Calculated properties

| crystal | space group | system | theory | remark | result | experiment |
|---|---|---|---|---|---|---|
| Hf<sub>2</sub>N<sub>3</sub>Na | P-3m1 | K<sub>Na</sub> defect, site fraction 1/4 | PBEsol | - | substitution energy 0.66 eV | - |
| AuCuSn (110) | F-43m | 8.6 Å slab | r2SCAN | - | average distance from each atom to its closest neighbor 2.608 angstrom; film thickness (nucleus to nucleus) 6.608 angstrom; separation of the closest pair of atoms 2.594 angstrom | - |
| Co<sub>12</sub>Mn<sub>2</sub>MoV | Imm2 | - | PBEsol | doubtful: two programs disagree under PBEsol | magnetic moment 0.16 μB/atom | - |
| Ta3Nb5P8 | P1 | Si substituting for P (site 1 of 5), 1 in 16 | PBEsol | - | substitution energy 1.64 eV | - |
| Al<sub>3</sub>As<sub>5</sub>Ga<sub>3</sub>P | Pmm2 | Hg<sub>Ga</sub> defect (next to 3 As and 1 P), site fraction 1/6 | PBEsol | - | calculated widest band gap in the vicinity of the Fermi level 0.632 eV; calculated energy gap between occupied and unoccupied states 0.000 eV | - |
| Mg<sub>8</sub>SiSn<sub>3</sub> | Pm-3m | - | LDA | - | softest optical mode frequency at q = 0 (negative if unstable) 75.04 cm^-1 | - |
| Zr2NiSi2 | C2/m | - | PET-OMat-S (machine-learned potential) | without LO-TO splitting | highest phonon wavenumber at q = 0 (without LO–TO splitting) 415 cm^-1 | - |
| Co3Ni | Pmmn | (100) surface, 6.0 Å film | r2SCAN | - | workfunction 4.92 eV | - |
| AsFeTa | Pnma | Ta-site vanadium, site fraction 1/8 | LDA | - | average DOS within approximately ±0.4 eV of the Fermi level 0.639 states/eV per atom | - |
| AsP<sub>2</sub>Ta<sub>3</sub> | P-6m2 | - | r2SCAN | - | average DOS within approximately ±0.2 eV of the Fermi level 0.149 states/eV per atom | - |
| BMn | Cmcm | - | r2SCAN | - | a 2.972 angstrom; lattice parameter b 7.624 angstrom; lattice constant c 2.945 angstrom | a = 3.01, b = 7.639, c = 2.942 Å (single crystal, single-crystal X-ray diffraction, on the paper's own axes) |
| Ag<sub>2</sub>BaInMg (100) | I-4m2 | 6.8 Å slab | HSE06 | doubtful | average DOS within approximately ±0.2 eV of the Fermi level 0.360 states/eV per atom | - |
| F<sub>6</sub>SrZn<sub>2</sub> (11-20) | P-31m | 5.3 Å slab | PET-MAD-S 1.6 (machine-learned potential) | - | surface energy γ 0.53 J m⁻² | - |
| HfRb<sub>4</sub>Te<sub>4</sub> (110) | I-42m | 20.9 Å slab | N12 | doubtful: it includes the strain energy of another functional's geometry | surface energy γ 0.15 J m⁻² | - |
| CuSc<sub>2</sub>Se | P2<sub>1</sub>/m | - | r²SCAN+SOC | - | average DOS within approximately ±0.4 eV of the Fermi level 0.647 states/eV per atom | - |
| GeHf<sub>2</sub>Mn<sub>3</sub> | R-3m | - | HSE06 | - | average DOS within approximately ±0.4 eV of the Fermi level 0.550 states/eV per atom; spin polarization near the Fermi level -33.60 %; largest atomic spin magnetic moment 3.271 Bohr magnetons | - |
| Se<sub>8</sub>Ta<sub>3</sub>W | Cm | - | WC | - | calculated E<sub>g</sub> 0.00 eV | - |
| HfPdTe<sub>4</sub> | P-3m1 | P<sub>Te</sub> defect (next to 3 Pd), site fraction 1/16 | r²SCAN+rVV10 | doubtful | lattice constant c 12.13 angstrom | - |
| AsPdRh | - | (100)-oriented slab, approximately 8 Å thick, indexed in the unit cell of the ordered structure | HSE06 | - | workfunction 4.61 eV | - |
| NiO<sub>2</sub>Sb | C222<sub>1</sub> | V<sub>O</sub><sup>×</sup> defect, 32-site supercell, all Δμ = 0 relative to the elemental phases | r2SCAN | - | energy of formation 2.96 eV | - |
| CHf<sub>2</sub>Sb | R-3m | Ge<sub>Sb</sub> defect, site fraction 1/7 | PBEsol | - | substitution energy -0.13 eV | - |
| A15 Cr<sub>3</sub>Ge | - | Co<sub>Ge</sub> defect, site fraction 1/8 | r2SCAN | - | average DOS within approximately ±0.4 eV of the Fermi level 0.785 states/eV per atom | - |
| Al<sub>4</sub>MnPd<sub>3</sub> (110) | P4/mmm | 4.2 Å slab | HSE12 | - | calculated E<sub>g</sub> 0.00 eV | - |
| CGeV<sub>2</sub> MAX phase (11-20) | - | 7.4 Å slab | GAM | doubtful: it includes the strain energy of another functional's geometry | surface energy γ 2.56 J m⁻² | - |